DFT results

HISS predicts that H$_\text{i}^{×}$ in ScCu$_{8}$Sn$_{3}$ (space group P3m1) (supercell size: 36 atoms) has a D(E) averaged from about 0.4 eV below to about 0.4 eV above E$_{F}$ of 0.248 states/eV per atom.
As measured, CdO (Fm-3m) has an optical gap of 2.1 eV (mostly optical values, may exceed electronic gap). DFT-HSE06 gives CdO (space group Pmmn) a computed maximum gap around the Fermi energy of 1.264 eV and a computed HOMO-LUMO energy gap ΔE$_{HL}$ of 1.264 eV.
DFT-PBEsol predicts that Pd$_{4}$Ni$_{4}$Pt (space group I4/mmm) has a single-crystal elastic constant C13 of 185.5 GPa, a single-crystal elastic constant C33 of 267.2 GPa, a single-crystal elastic constant C44 of 116.2 GPa, a highest Γ-point phonon frequency of the simulation cell of 233.6 cm⁻¹, a largest local spin magnetic moment μ$_{spin}$ of 0.797 μB and a mixing enthalpy with respect to I4/mmm Pd$_{4}$Ni$_{5}$ and I4/mmm Pd$_{4}$Pt$_{5}$ of -2.707 meV/atom.
DFT-PBEsol predicts that C$_\text{N}$ (site 2 of 2) in Ga$_{4}$N$_{3}$P (space group I-42m) (C doping level: 8.33%) (remark: doubtful) has a net magnetic moment of the simulation cell (spin only) of 0.333 μB and a largest local spin magnetic moment μ$_{spin}$ of 0.097 μB.
Measurements on Fe3Sn (P63/mmc) find an ordered moment of 2.27 μB (single crystal, for Fe, 2 K, SQUID saturation magnetisation per Fe). DFT-PBEsol predicts that D019 Fe$_{3}$Sn has a D(E) averaged from about 0.4 eV below to about 0.4 eV above E$_{F}$ of 0.763 states/eV per atom, a spin polarization P close to the Fermi level of -24.50 % and a largest local spin magnetic moment μ$_{spin}$ of 2.239 μB.
DFT-r2SCAN predicts that Si substituting for Ga (site 3 of 6) in Ga6P5Sb (space group P3m1) (1 in 18) has a computed HOMO-LUMO energy gap ΔE$_{HL}$ of 0.000 eV.
DFT-PBEsol gives Re substituting for Ge (site 2 of 2) in Ge3N4 (space group P31c) (1 in 12) (remark: doubtful: two programs disagree under PBEsol) a largest local spin magnetic moment μ$_{spin}$ of 0.427 μB.
DFT-PBEsol gives ordered Sc$_{0.4}$In$_{0.2}$Ga$_{0.4}$N (space group C2/m) a bulk modulus B$_{0}$ of 205 GPa.
DFT-r2SCAN predicts that Sr2Mo12PS15 (space group R3) has a D(E) averaged from about 0.4 eV below to about 0.4 eV above E$_{F}$ of 0.476 states/eV per atom.
HSEsol gives the (10-10) surface plane of Mn$_{6}$Ge$_{2}$P (space group P-62m) (5.5 Å thin film) a work function Φ of 4.26 eV.
DFT-r2SCAN gives CoAgCu$_{3}$ (space group I4mm) a D(E) averaged from about 0.4 eV below to about 0.4 eV above E$_{F}$ of 0.451 states/eV per atom, a spin polarization P close to the Fermi level of -42.50 % and a largest local spin magnetic moment μ$_{spin}$ of 1.937 μB.
DFT-PBEsol predicts that Ca$_{4}$Ir$_{4}$RuAu$_{3}$ (space group P2/m) has a bulk modulus B$_{0}$ of 143 GPa.
DFT-HSE06 gives the (100) surface plane of NbVO$_{5}$ (space group P4/nmm) (16.9 Å thin film) a computed E$_{g}$ (direct) of 3.158 eV.
GAM gives the (001) surface of Na3LiWO5 (space group P-1) (14.1 Å film) an E$_{vac}$ − E$_{CBM}$ of 1.13 eV.
DFT-HSE06 gives Se$_\text{i}^{×}$ in ordered Hg$_{0.8}$Zn$_{0.2}$Se$_{0.4}$Te$_{0.6}$ (space group Imm2) (30 atoms per supercell, pure elements as reference) (remark: doubtful: it includes the strain energy of another functional's geometry) an energy of formation of 1.20 eV.
MACE-MPA-0 (machine-learned potential) predicts that V$_{2}$Pd$_{3}$ (space group I4/mmm) has a bulk modulus B$_{0}$ of 158 GPa.
DFT-r2SCAN predicts that Ta$_{2}$CoIrGe$_{2}$ (space group Pmc2$_{1}$) has an atomic volume of 14.7 A^3/atom.
DFT-PBEsol predicts that Au$_{5}$Zn$_{2}$ (space group C2/c) (remark: without LO-TO splitting) has a highest optical phonon frequency at Γ of 174 cm⁻¹.
DFT-HSE06 gives Ni substituting for Co in Co8PdS8 (space group I4/mmm) (1 in 16) a substitution energy E$_{sub}$ of -0.56 eV.
SCAN+rVV10 predicts that Ti$_{2}$Ge (space group I4/mcm) (remark: doubtful: it includes the strain energy of another functional's geometry) has a ΔH$_{f}$ of -0.67 eV per atom.
DFT-r2SCAN gives HfTiRu$_{6}$C (space group F-43m) a D(E) averaged from about 0.4 eV below to about 0.4 eV above E$_{F}$ of 0.923 states/eV per atom and a mixing enthalpy with respect to Fm-3m Hf$_{2}$Ru$_{6}$C and Fm-3m Ti$_{2}$Ru$_{6}$C of 9.628 meV/atom.
DFT-PBEsol predicts that the (100) surface of HoCuS2 (space group Pnma) (6.7 Å film) (remark: not the ground state) has an average nearest-neighbor distance ⟨d$_{NN}$⟩ of 2.353 Å, a z$_{max}$ − z$_{min}$ of the slab's atomic positions of 5.385 Å and a shortest interatomic distance of 2.262 Å.
DFT-r2SCAN gives CuBSSe (space group Cc) a ΔH$_{f}$ of -0.32 eV per atom.
HISS predicts that Ba$_{2}$IrO$_{4}$ (space group I4/mmm) has a D(E) averaged from about 0.4 eV below to about 0.4 eV above E$_{F}$ of 0.363 states/eV per atom.
DFT-HSE06 gives the (001) surface of YbNiGa (space group Pnma) (7.3 Å film) a computed band gap of 0.00 eV.
DFT-HSE06 predicts that Cu$_\text{i}^{×}$ in Ga$_{3}$PAsSb (space group P1) (24 atoms per supercell, pure elements as reference) (remark: doubtful) has an energy of formation of 1.90 eV.
vdW-DF-cx gives Mg$_\text{Ti}$ (site 1 of 3) in Ti$_{4}$CoCu$_{3}$ (space group P4mm) (1 in every 16 substituted) (remark: doubtful: it includes the strain energy of another functional's geometry) a substitution energy E$_{sub}$ of 1.78 eV.
DFT-PBEsol gives Cu$_\text{Cd}$ (site 2 of 3) in Cd$_{2}$HgS$_{3}$ (space group P1) (1 in every 12 substituted) a substitution energy E$_{sub}$ of 1.37 eV.
DFT-PBEsol predicts that SiGe$_{4}$C$_{3}$ (space group I-42m) has a polycrystalline shear modulus in the Voigt-Reuss-Hill approximation of 107.8 GPa, a Young's modulus (Voigt–Reuss–Hill average) of 259.4 GPa, a single-crystal elastic constant C11 of 252.3 GPa, a single-crystal elastic constant C12 of 91.12 GPa, a single-crystal elastic constant C13 of 95.23 GPa and a single-crystal elastic constant C33 of 245.0 GPa.
SOGGA gives a neutral Ga-on-P antisite (site 2 of 3) in In5GaP3As3 (space group Pm) (24-atom cell, from the pure elements) (remark: doubtful) an energy of formation of 1.81 eV.
DFT-r2SCAN predicts that a (100)-oriented film of LuAu$_{3}$ (t ≈ 7 Å, outermost Au atoms replaced with Pd) has a work function Φ of 4.08 eV.
DFT-r2SCAN predicts that CaIr$_{2}$GaSi (space group P4/nmm) has a ΔH$_{f}$ of -0.90 eV per atom.